Task: estimate the r2SCAN result for Al substituting for Fe in Ba$_3$FeO$_4$ [No. 167] (site fraction 1/4).
Answer: lattice parameter a 7.855 Å, lattice parameter c 16.90 Å, average bond length at the dopant site (3 nearest neighbors) 1.711 Å and relative change in mean atomic volume 0.016 %

Q: What does PBEsol give for RhCo8 [I4/mmm]?
A: The lattice parameter a is 7.455 Å, the lattice parameter c is 3.503 Å, the crystallographic density D$_x$ is 9.797 g/cc, the average nearest-neighbor distance ⟨d$_{NN}$⟩ is 2.424 Å and the average distance from Co to its 12 nearest neighbors is 2.478 Å.

Q: What does r2SCAN give for Hf substituting for Nb (8-fold site) in Nb$_5$Si$_3$ [No. 193] (dopant: Hf, 10%)?
A: The lattice parameter a is 7.579 Å, the lattice parameter c is 5.284 Å, the average bond length at the dopant site (8 nearest neighbors) is 2.691 Å and the relative change in mean atomic volume is 1.218 %.

Q: What does r2SCAN give for Cd substituting for Mg in MgHfBi [I4/mmm] (10% Cd)?
A: The lattice parameter a is 4.401 Å, the lattice parameter c is 15.03 Å, the average bond length at the dopant site (9 nearest neighbors) is 3.121 Å and the relative change in mean atomic volume is 0.321 %.

Task: estimate the r2SCAN result for Nb substituting for Ta (next to 5 As, 3 P and 3 Ta) in Ta$_3$MoAs$_4$P$_4$ [No. 8] (site fraction 1/9).
Answer: lattice parameter a 9.069 Å, cell length b 3.362 Å, lattice parameter c 13.30 Å, average bond length at the dopant site (11 nearest neighbors) 2.816 Å and relative change in mean atomic volume 0.042 %

Task: estimate the r2SCAN+D3(BJ) result for In substituting for Hf in Hf2ZrTiSe8 [C2/m] (1 in 8).
Answer: lattice parameter a 12.21 Å, cell length b 7.441 Å, lattice parameter c 8.860 Å, average bond length at the dopant site (6 nearest neighbors) 2.743 Å and relative change in mean atomic volume -0.461 %

Task: estimate the PBEsol result for Ta$_4$Co$_5$ [No. 139].
Answer: lattice parameter a 8.010 Å, lattice parameter c 3.724 Å, crystallographic density D$_x$ 14.16 g/cc, average nearest-neighbor distance ⟨d$_{NN}$⟩ 2.491 Å and min. internuclear distance 2.448 Å

Task: estimate the PBEsol result for Fe$_6$Pt$_5$Ni [No. 71].
Answer: lattice parameter a 3.744 Å, cell length b 7.418 Å and lattice parameter c 11.24 Å

Q: What does r2SCAN give for Nb substituting for Sn in chalcopyrite ZnSnAs$_2$ [No. 122] (site fraction 1/8)?
A: The lattice parameter a is 5.856 Å, the lattice parameter c is 11.74 Å, the average bond length at the dopant site (4 nearest neighbors) is 2.522 Å and the relative change in mean atomic volume is -0.551 %.

Task: estimate the r2SCAN result for CuGa$_2$Te$_4$ [No. 121].
Answer: lattice parameter a 5.751 Å and lattice parameter c 12.46 Å

Q: What does PBEsol give for Pd$_2$Au$_3$Sn$_2$ [No. 12]?
A: The lattice parameter a is 9.226 Å, the cell length b is 3.499 Å, the lattice parameter c is 7.725 Å, the crystallographic density D$_x$ is 13.88 g/cc, the average nearest-neighbor distance ⟨d$_{NN}$⟩ is 2.752 Å and the lattice angle β of the conventional cell is 92.46 degrees.

Task: estimate the r2SCAN result for ilmenite-type ZnGeO$_3$ [No. 148].
Answer: lattice parameter a 4.976 Å and lattice parameter c 13.87 Å
Experimentally, it has a = 4.957, c = 13.86 Å (ilmenite type, high-pressure phase).

Task: estimate the r2SCAN+D3(BJ) result for Br substituting for Se (site 4 of 4) in InGaSe$_2$ [No. 156] (site fraction 1/16).
Answer: lattice parameter a 3.889 Å, lattice parameter c 16.51 Å, average bond length at the dopant site (3 nearest neighbors) 2.829 Å and relative change in mean atomic volume 0.464 %

Task: estimate the r2SCAN result for Hf substituting for Ta in CuTa2O6 [P-1] (1 in 8) (remark: not the ground state).
Answer: lattice parameter a 3.875 Å, cell length b 5.170 Å, lattice parameter c 6.407 Å, average bond length at the dopant site (6 nearest neighbors) 2.091 Å and relative change in mean atomic volume -0.187 %

Q: What does r2SCAN+D3(BJ) give for HfTiSe$_3$Te [No. 6]?
A: The lattice parameter a is 6.350 Å, the cell length b is 3.699 Å, the lattice parameter c is 6.427 Å, the crystallographic density D$_x$ is 6.500 g/cc, the average nearest-neighbor distance ⟨d$_{NN}$⟩ is 2.617 Å and the lattice angle β of the conventional cell is 90.26 degrees.

Q: What does HSE06 give for natisite-type Na$_2$TiGeO$_5$?
A: The lattice parameter a is 6.641 Å and the lattice parameter c is 5.171 Å.
Measurements on Na2TiGeO5 (P4/nmm) find a = 6.67, c = 5.16 Å (single crystal, X-ray diffraction).

Q: What does r2SCAN give for Ba2Ag3In4Ga [P-4m2]?
A: The lattice parameter a is 4.796 Å and the lattice parameter c is 11.64 Å.

Task: estimate the HSE06 result for Ga$_3$Al$_2$PAs$_4$ [No. 8].
Answer: lattice parameter a 20.72 Å, cell length b 3.988 Å, lattice parameter c 5.637 Å, crystallographic density D$_x$ 4.399 g/cc, average nearest-neighbor distance ⟨d$_{NN}$⟩ 2.424 Å and lattice angle β of the conventional cell 105.8 degrees

Q: What does PBEsol give for Mo substituting for Ni in Ni3In [P63/mmc] (1 in 18)?
A: The lattice parameter a is 5.304 Å, the lattice parameter c is 4.202 Å, the average bond length at the dopant site (12 nearest neighbors) is 2.631 Å and the relative change in mean atomic volume is 2.092 %.

Q: What does r2SCAN give for K substituting for Ba in BaMgAu$_2$Al$_2$ [No. 164] (site fraction 1/9)?
A: The lattice parameter a is 4.498 Å, the lattice parameter c is 7.938 Å, the average bond length at the dopant site (14 nearest neighbors) is 3.734 Å and the relative change in mean atomic volume is 0.006 %.

Q: What does r2SCAN give for Bi substituting for Co in TiCoSi [P-62m] (1 in 9)?
A: The lattice parameter a is 6.032 Å, the lattice parameter c is 3.752 Å, the average bond length at the dopant site (12 nearest neighbors) is 2.790 Å and the relative change in mean atomic volume is 5.015 %.

Q: What does r2SCAN give for Nb2CuC [P63/mmc]?
A: The lattice parameter a is 3.132 Å and the lattice parameter c is 13.15 Å.
In experiments on it, a = 3.153, c = 13.587 Å (powder, X-ray diffraction).

Task: estimate the r2SCAN result for Cd substituting for Pt in L12 Pt3Sn [Pm-3m] (1 in 24).
Answer: lattice parameter a 4.037 Å, average bond length at the dopant site (12 nearest neighbors) 2.874 Å and relative change in mean atomic volume 0.903 %

Task: estimate the r2SCAN+rVV10 result for Hf substituting for Ta (site 2 of 2) in 6R-TaSe$_2$ (dopant: Hf, 5.56%).
Answer: lattice parameter a 3.482 Å, lattice parameter c 37.98 Å, average bond length at the dopant site (6 nearest neighbors) 2.647 Å and relative change in mean atomic volume 0.779 %